Calculated properties

Calculations on V2PdN (#194) with r²SCAN yield a volume of 12 Å^3/atom.
Calculations on BaMg2Au (#63) with r²SCAN yield a volume of 28 Å^3/atom.
With GGA-PBEsol, we obtain for ferruccite (NaBF4) (Cmcm) (at 1.5 GPa) a volume of 12 Å^3/atom. Experiment gives NaBF4 (Cmcm) at ambient pressure a volume of 12.11 Å³/atom (diffraction).
With PBE0, we obtain for PbHg2ZnTe4 (#25) a volume of 36 Å^3/atom.
Calculations on SiGe (#166) (ε_biax = +1% in the (11-20) plane) with Tersoff (force field) yield a volume of 22 Å^3/atom.
Calculations on Ba2SnS3 (#164) with PET-OMAD-S (machine-learned potential) yield a volume of 29 Å^3/atom.
Calculations on MgPb2Sn2Se5 (#44) with TM yield a volume of 26 Å^3/atom.
Calculations on In2Ga2PSb3 (#156) with r2SCAN+SOC yield a volume of 30 Å^3/atom.
With r²SCAN, we obtain for NiIn2 (#123) a volume of 19 Å^3/atom.
With r²SCAN, we obtain for BaCo2Sn2 (I4/mmm) a volume of 24 Å^3/atom.
With r2SCAN+SOC, we obtain for MgLuCu3Ag (R3m) a volume of 16 Å^3/atom.
Calculations on ScAlN2 (R3m) with GGA-PBEsol yield a volume of 12 Å^3/atom.
Calculations on InGa2BSb4 (R3m) with DFT-LDA yield a volume of 27 Å^3/atom.
With PBEsol+D3(BJ), we obtain for Cs2SrCdCl6 (#225) a volume of 30 Å^3/atom.
With mBEEF, we obtain for Al3P2Sb (P3m1) (-0.8% uniaxial strain along [11-20]) a volume of 23 Å^3/atom.
Calculations on CaTl2I4 (C2/m) (at 2 GPa) with OFR2 yield a volume of 35 Å^3/atom.